Simulation summary

Stillinger-Weber (force field) predicts that coloradoite (mercury telluride) has an average volume per atom of 33.7 Å3/atom. As measured, HgTe (F-43m) has a volume of 33.50 Å³/atom (diffraction).
PBEsol predicts that Ge2MgTe6Zn (#6) has an average volume per atom of 28.1 Å3/atom.
r²SCAN predicts that Ge2Si2TaW (#8) has an average volume per atom of 14.7 Å3/atom.
PET-OMAD-S (machine-learned potential) predicts that CHf2N3Zr2 (#65) has an average volume per atom of 11.8 Å3/atom.
MACE-MPA-0+D3(BJ) (machine-learned potential) gives 1T-SnSe2 (P-3m1) an average volume per atom of 25.8 Å3/atom. Measurements on SnSe2 (P-3m1) find a volume of 25.74 Å³/atom (diffraction).
PBE gives In3Al2P5 (Imm2) an average volume per atom of 24.0 Å3/atom.
CHGNet 0.3.0 (machine-learned potential) gives brookite titanium dioxide an average volume per atom of 11.0 Å3/atom. In the lab, it shows a volume of 10.72 Å³/atom (diffraction).
EAM (force field) predicts that FeNiPt (#156) has an average volume per atom of 12.1 Å3/atom.
r2SCAN+D3(BJ)-ATM gives Cd2Mg3O5 (#71) an average volume per atom of 10.8 Å3/atom.
PBE gives HfSi2Zr (#26) an average volume per atom of 17.4 Å3/atom.
SevenNet-0 (machine-learned potential) gives CaMgO4 (#14) an average volume per atom of 11.5 Å3/atom.
PET-OMat-S (machine-learned potential) gives Al4P3Sb (#8) an average volume per atom of 22.9 Å3/atom.
PBEsol gives AsCd (#61) an average volume per atom of 23.2 Å3/atom.
PBEsol gives Ni2O4Zn spinel an average volume per atom of 9.7 Å3/atom.
PET-OMAD-S (machine-learned potential) predicts that Hg3SSeTe2Zn (#8) has an average volume per atom of 28.9 Å3/atom.
PBE gives LiBiI4 (Imma) an average volume per atom of 40.8 Å3/atom.
MACE-MPA-0 (machine-learned potential) gives Ag4Cl5Na (#2) an average volume per atom of 22.4 Å3/atom.
r²SCAN gives face-centered cubic palladium an average volume per atom of 14.9 Å3/atom. In experiments on it, the volume is 14.71 Å³/atom (diffraction).
BLYP gives vacancy-ordered double perovskite cesium hexaiodostannate an average volume per atom of 55.3 Å3/atom. In experiments on Cs2SnI6 (Fm-3m), the volume is 43.67 Å³/atom (293 K, diffraction).
r2SCAN+D3(BJ)-ATM gives NaLiCu2O4 (P-1) an average volume per atom of 10.2 Å3/atom.
SevenNet-l3i5 (machine-learned potential) predicts that AlHf2NbO8 (I-4) has an average volume per atom of 10.8 Å3/atom.
LDA predicts that BiMnSbTe4 (#160) has an average volume per atom of 29.5 Å3/atom.
PBE gives Cr4CuMgSe8 (#216) an average volume per atom of 21.2 Å3/atom.
r²SCAN predicts that La3Sc (#221) has an average volume per atom of 33.8 Å3/atom.
Tersoff (force field) predicts that WZ gallium arsenide has an average volume per atom of 22.6 Å3/atom. Experiment gives GaAs (F-43m) a volume of 22.59 Å³/atom (diffraction).
PET-OMAD-S (machine-learned potential) gives ScSn3 (#194) an average volume per atom of 23.8 Å3/atom.
LDA gives GaInSe2 (#186) an average volume per atom of 25.6 Å3/atom.
r2SCAN+rVV10 gives AsIn2P (#156) an average volume per atom of 26.8 Å3/atom.
PBE predicts that strontiofluorite (strontium fluoride) has an average volume per atom of 16.8 Å3/atom. Measurements on it find a volume of 16.26 Å³/atom (diffraction).
SevenNet-l3i5 (machine-learned potential) gives HfPbS3 (#62) an average volume per atom of 24.8 Å3/atom. In the lab, HfPbS3 (Pnma) shows a volume of 23.40 Å³/atom (diffraction).
PET-OMat-S (machine-learned potential) gives Al5AsGaPSb4 (#6) an average volume per atom of 27.3 Å3/atom.
PBEsol gives α-diniobium carbide (#62) an average volume per atom of 13.8 Å3/atom.